Calculated properties

r²SCAN+rVV10 gives TlNbOBr4 (C2) (remark: without LO-TO splitting) a maximum zone-center phonon frequency (no LO-TO splitting) of 695 1/cm. r2SCAN meta-GGA predicts that SrGaAlTeSe3 (Aem2) (remark: without LO-TO splitting) has a maximum zone-center phonon frequency (no LO-TO splitting) of 389 1/cm. DFT (PBEsol) gives Cd3PBr2Cl (Pm) (remark: doubtful) a static ε_r of 8.4. M11 gives InAlP2 (R3m) (+1% biaxial strain in the (11-20) plane) a computed band gap E_g of 6.75 eV. Measurements on In0.5Al0.5P (zincblende random alloy, F-43m) find a smallest direct gap of 2.6 eV (film, low-temperature optical absorption). DFT-LDA gives PtNi2Al (I-4m2) a formation energy of -0.57 eV per atom. PBEsol+SOC predicts that ZrTi2Pd (P4/mmm) has a DOS near E_F (about ±0.2 eV) of 1.007 states/eV per atom and an average v_F of 2.696 10⁵ m/s. AM05 gives Ti4NbVSi4 (P4/m) a mean atomic volume of 14.6 Å³/atom. HISS predicts that HgBeZn2S2Se2 (P2) has a harmonic average of the effective mass of holes over crystal directions of 0.365 m₀, an arithmetic mean of the Voigt and Reuss shear moduli of 33.38 GPa, an isotropic Young's modulus in the Voigt–Reuss–Hill (VRH) scheme of 87.09 GPa, a highest zone-center phonon frequency of the computed cell of 472.4 1/cm, a HgZn3S2Se2–HgBe3S2Se2 mixing energy (Cmm2 endmembers as reference) of 1.831 meV atom⁻¹ and a Voigt-Reuss-Hill Poisson ratio ν_VRH of 0.305.